{"compound": "Ca2PbTe3", "space_group": "#71", "method": "r²SCAN+rVV10", "heat of formation [eV/atom]": -1.43}
{"compound": "Ti2MoFe6", "space_group": "I41/amd", "system": "(101) surface", "method": "DFT (r2SCAN)", "surface energy γ [J m-2]": 2.68}
{"compound": "Pb2F3", "space_group": "#26", "method": "r²SCAN+rVV10", "volume [Å^3/atom]": 17.4}
{"compound": "Nb6Mn6BeSi3As2", "space_group": "#174", "method": "DFT (r2SCAN)", "calculated density [g cm⁻³]": 7.17, "energy above the convex hull of competing phases [meV/atom]": -5, "E_coh [eV/atom]": 5.06, "electronic density of states at the Fermi level N(E_F) [per eV per atom]": 0.57}
{"compound": "arsenic(III) telluride", "space_group": "#14", "method": "r²SCAN+D4", "bulk modulus [GPa]": 18, "lab value": "As2Te3 (C2/m): bulk modulus 24 GPa (powder, high-pressure X-ray diffraction)"}
{"compound": "Zn2ZrTiTe6", "space_group": "Pm", "system": "no spin", "method": "r²SCAN+rVV10", "calculated density [g cm⁻³]": 5.79, "E_coh [eV/atom]": 3.65, "electronic density of states at the Fermi level N(E_F) [per eV per atom]": 0.196}
{"compound": "ScSn3Bi5", "space_group": "#156", "method": "r²SCAN+rVV10", "heat of formation [eV/atom]": -0.16}
{"compound": "PbTaS2", "space_group": "P63/mmc", "method": "r²SCAN+rVV10", "net magnetic moment μ [μ_B/atom]": 0.00}
{"compound": "CuAsF5", "space_group": "#2", "method": "r²SCAN+rVV10", "calculated density [g cm⁻³]": 3.86, "energy above the convex hull of competing phases [meV/atom]": 32, "E_coh [eV/atom]": 3.74}
{"compound": "trigonal silver fulminate (AgCNO)", "space_group": "#148", "method": "hybrid DFT (HSE06)", "calculated band gap E_g [eV]": 4.32}
{"compound": "CaMo4Au2", "space_group": "#99", "method": "DFT (r2SCAN)", "net magnetic moment μ [μ_B/atom]": 0.00}
{"compound": "Hf2S5", "space_group": "#11", "method": "r²SCAN+rVV10", "calculated band gap E_g [eV]": 1.39}
{"compound": "(301)-oriented Zr4V3CrAs4 surface", "space_group": "#11", "method": "DFT (r2SCAN)", "surface energy γ [J m-2]": 1.93}
{"compound": "Ti4GaB7", "space_group": "#65", "system": "non-spin-polarized", "method": "DFT (r2SCAN)", "volume [Å^3/atom]": 9.7}
{"compound": "NaFeMoO5", "space_group": "#15", "method": "DFT (r2SCAN)", "heat of formation [eV/atom]": -1.97}
{"compound": "CrB-type HfAl", "space_group": "Cmcm", "method": "DFT (r2SCAN)", "net magnetic moment μ [μ_B/atom]": 0.00}